Simulation summary

formula; space group; case; method; remark; result; experiment
SnAg2Te3; Cc, #9; -; MACE-MPA-0 (machine-learned potential); -; lowest q = 0 optical phonon frequency ν_opt (minus sign if imaginary) 20.78 cm^-1; -
AlIrPt; P3m1, #156; -; r2SCAN+rVV10; doubtful: it includes the strain energy of another functional's geometry; formation enthalpy -0.60 eV atom⁻¹; -
NbZrHfVO8; I-4, #82; at 1.5 GPa; HSEsol; -; computed E_gap 2.43 eV; -
Zn4SeS3; P-43m, #215; -; PBEsol+D3(BJ); -; "VRH shear modulus G 32.87 GPa; modulus of elasticity (Hill average) 86.84 GPa; C11 107.2 GPa; C12 67.74 GPa; C44 46.27 GPa"; -
Mo2SSe3; -; 2D slab, +1.6% uniaxial strain along a shortest lattice vector; PET-OMat-S (machine-learned potential); -; "total energy per atom referenced to zero strain 2.325 meV/atom; in-plane uniaxial stress (+ tensile, − compressive) 1.474 N/m"; -
GaCr3O; Pm-3m, #221; -; PBE; -; electronic density of states near the Fermi level (within about 0.2 eV) 0.988 states/eV per atom; -
Ti2SrBaO6; Fm-3m, #225; -; HSE06; -; computed E_gap 3.12 eV; Ba0.5Sr0.5TiO3 (alloy, Pm-3m): optical gap = 3.05 eV (film, spin-coated at 5500 rpm on Si(100), annealed 850 C, reflectance Tauc plot)
Ni2Co3Si10; R-3m, #166; -2.4% biaxial strain in the (11-20) plane, other dimensions held; PBE; -; computed E_gap 0.00 eV; -
Ga7BP8; Pm, #6; -; PBEsol; -; "polycrystalline longitudinal sound velocity 6.408 km s⁻¹; polycrystalline transverse sound velocity 3.761 km s⁻¹; θD from elastic constants 466.7 K"; -
Zn3STe2; C222, #21; +2.4% biaxial strain in the (001) plane; HSE06@PBE; -; computed E_gap 1.92 eV; -
ZnGa2As2; Cmmm; -; r2SCAN; -; "volumetric mass density 6.203 g/cc; mean distance to the closest neighbouring atom 2.642 Å; lattice parameter along the a axis 3.777 Å; b 18.70 Å; c lattice constant 2.688 Å; ⟨d⟩ from the Zn site to its 6 NNs 2.660 Å"; -
Cd4SSe3; P4/mmm, #123; -; vdW-DF-C09; doubtful; electronic density of states near the Fermi level (within about 0.2 eV) 0.118 states/eV per atom; -
α-Al2O3; R-3c, #167; at 7.5 GPa; PET-OMAD-S (machine-learned potential); -; mean atomic volume 8.3 Å³/atom; Al2O3 (R-3c) at ambient pressure: volume = 8.47 Å³/atom (diffraction)
Ni3CoFe3; Cm, #8; -; PET-OMat-S (machine-learned potential); -; "VRH shear modulus G 64.16 GPa; modulus of elasticity (Hill average) 169.2 GPa; ν (Hill average) 0.319; polycrystalline longitudinal sound velocity 5.314 km s⁻¹; polycrystalline transverse sound velocity 2.741 km s⁻¹; θD from elastic constants 408.6 K"; -
TlCe3; Pm-3m, #221; +3% biaxial strain in the (001) plane; r2SCAN; -; "electronic density of states near the Fermi level (within about 0.2 eV) 1.655 states/eV per atom; average Fermi velocity 0.958 10⁵ m/s; spin polarisation near the Fermi level 71.21 %; largest atomic spin magnetic moment 1.341 Bohr magnetons"; -
Nb4CN3; C2/m, #12; P-3m1 order; PBEsol; -; computed E_gap 0.00 eV; -
AlSc2YN4; Cm, #8; +1.5% biaxial strain in the (100) plane; PBEsol; doubtful: the gap is so narrow that the bands may be inverted; effective mass of electrons 0.26 m_e; -
ReSTe; P-6m2, #187; -; PBE+D3(BJ); -; formation enthalpy -0.08 eV atom⁻¹; -
TiS3; P21/m, #11; +0.75% biaxial strain in the (001) plane; PBE+D3(BJ); doubtful: the gap is so narrow that the bands may be inverted; effective mass of electrons 0.85 m_e; -
HgZnS2; P2; -; r2SCAN; doubtful: it includes the strain energy of another functional's geometry; formation enthalpy -0.43 eV atom⁻¹; -
MgZn3O4; Amm2; -1% uniaxial strain along [010]; GW (G₀W₀@PBEsol); -; computed min. direct gap 2.531 eV; MgZn3O4 (alloy, P63mc): band gap = 3.83 eV (film, optical absorption)
SiC; P-6m2; +1.2% biaxial strain in the (0001) plane; r2SCAN+rVV10; -; computed min. direct gap 2.113 eV; unstrained SiC (cubic, F-43m): smallest direct gap = 6.0 eV (300 K)
sphalerite ZnSe; -; -2.25% biaxial strain in the (110) plane; Stillinger-Weber (force field); -; mean atomic volume 22.2 Å³/atom; unstrained ZnSe (F-43m): volume = 22.76 Å³/atom (diffraction)
CrLiPBr; P3m1, #156; -; rSCAN; -; largest atomic spin magnetic moment 2.995 Bohr magnetons; -